First-principles data

At the HSE06 level, a (100)-oriented film of GaPtCoTi (approximately 10 Å thick) shows a computed band-gap energy of 0.00 eV. At the HSE12 level, tetragonal YLaBC2 (space group I4mm) shows a computed band-gap energy of 0.00 eV. At the HSE06 level, tetragonal Al5Pd2Zr (space group I4/mmm) shows a computed band-gap energy of 0.00 eV. At the vdW-DF2 level, the (11-20) surface plane of rhombohedral GaTi6C (space group R-3) (11.6-Å-thick slab) shows a computed band-gap energy of 0.00 eV. According to HSE06, a (100)-oriented film of Co2ZrP2 (approximately 7 Å thick, indexed in the unit cell of the ordered structure) has a computed band-gap energy of 0.00 eV. At the r²SCAN level, hexagonal Sc2SbTe (space group P63/mmc) shows a computed band-gap energy of 0.00 eV. According to r²SCAN+D3(BJ), a nanosheet of monoclinic InSe2 (space group C2/m) (1 monolayer) has a computed band-gap energy of 0.90 eV. According to HSE06, the (10-10) surface plane of hcp Sn (space group P63/mmc) (11.7-Å-thick slab) has a computed band-gap energy of 0.00 eV. In the lab, bulk Sn (α, Fd-3m) shows a band gap of 0.0 eV (300 K). At the HSE06 level, monoclinic CoRu5Nb2Ta2 (space group Cm) shows a computed band-gap energy of 0.00 eV. According to LDA (VWN), zinc-blende GaN (space group F-43m) has a computed band-gap energy of 1.80 eV. Measurements on GaN (F-43m) find a band gap of 3.3 eV (zincblende, 0 K, direct). At the HSE06 level, the (11-20) surface plane of hexagonal CuKTe (space group P-6m2) (15.4-Å-thick slab) shows a computed band-gap energy of 1.88 eV. According to HSE06, the (010) surface of Y6AsSe5 (space group C2/m) (12.1 Å film) has a computed band-gap energy of 0.00 eV. At the HSE06 level, the (010) surface plane of monoclinic NbBiO4 (space group C2/c) (16.8-Å-thick slab) shows a computed band-gap energy of 3.75 eV. Measurements on NbBiO4 (Pnna) find an optical gap of 3.08 eV (at an unstated temperature, by diffuse reflectance, on a polycrystal). According to GW (G₀W₀@r²SCAN), a sheet of Mo2SSeTe2 (space group C2/m) (2 layers) has a computed band-gap energy of 1.16 eV. At the HISS level, the (001) surface of TlCdBr3 (space group Pnma) (15.2 Å film) shows a computed band-gap energy of 3.94 eV. At the HSE06 level, trigonal Al2BPAs2 (space group P3m1) shows a computed band-gap energy of 1.09 eV. At the v2-sregTM level, the (100) surface of Cs2TeCl4Br2 (space group I4/mmm) (3.8 Å film) shows a computed band-gap energy of 2.97 eV. According to N12-SX, the (100) surface plane of monoclinic Al3Ga2InP6 (space group C2) (11.7-Å-thick slab) has a computed band-gap energy of 1.98 eV. At the HSE06 level, the (100) surface plane of tetragonal AgSO4 (space group I-4) (5.9-Å-thick slab) shows a computed band-gap energy of 0.00 eV. At the r²SCAN level, the (100) surface plane of tetragonal MoVN (space group P4/nmm) (4.3-Å-thick slab) shows a computed band-gap energy of 0.00 eV. At the HSE06 level, hexagonal In2ZnMg6 (space group P-62m) shows a computed band-gap energy of 0.00 eV. According to HSE06, the (100) surface plane of tetragonal GaInPd2Ca (space group P4/nmm) (8.7-Å-thick slab) has a computed band-gap energy of 0.00 eV. According to rSCAN, monoclinic WYN3 (space group C2/c) has a computed band-gap energy of 2.63 eV. According to r²SCAN+D4, the (100) surface of ferruccite (NaBF4) (space group Cmcm) (6.8 Å film) has a computed band-gap energy of 8.98 eV. According to HSE06, monoclinic Al2Ga3InP6 (space group C2) has a computed band-gap energy of 2.26 eV. At the HSE06 level, the (100) surface plane of tetragonal TiRb2Cl4Br2 (space group I4/mmm) (14.3-Å-thick slab) shows a computed band-gap energy of 3.17 eV. According to HISS, a (001) film of MnGaSn (about 12 Å thick, with Ge for the outermost Sn) has a computed band-gap energy of 0.00 eV. According to HSE06, cubic PdRuSb (space group F-43m) has a computed band-gap energy of 0.00 eV. According to HSE06, the (010) surface plane of monoclinic Ni3Te2Se4 (space group C2/m) (3.7-Å-thick slab) has a computed band-gap energy of 0.00 eV. According to r²SCAN, the (100) surface plane of tetragonal IrThSi3 (space group I4mm) (8.5-Å-thick slab) has a computed band-gap energy of 0.00 eV. In experiments on bulk IrThSi3 (tI10, I4mm), the band gap is 0 eV (a metal, no gap). According to HSE06, a (0001)-oriented film of CoMn3 (around 8 angstroms thick, outermost cobalt swapped out for nickel) has a computed band-gap energy of 0.00 eV. According to HISS, the (100) surface plane of tetragonal ordered Ga0.8Al0.2Sb (space group I-4m2) (6.5-Å-thick slab) has a computed band-gap energy of 0.74 eV. In experiments on Ga0.8Al0.2Sb (alloy, F-43m), the band gap is 0.94 eV (300 K, cast ingot, p-type 8.6e17 to 2.8e18 cm-3, optical).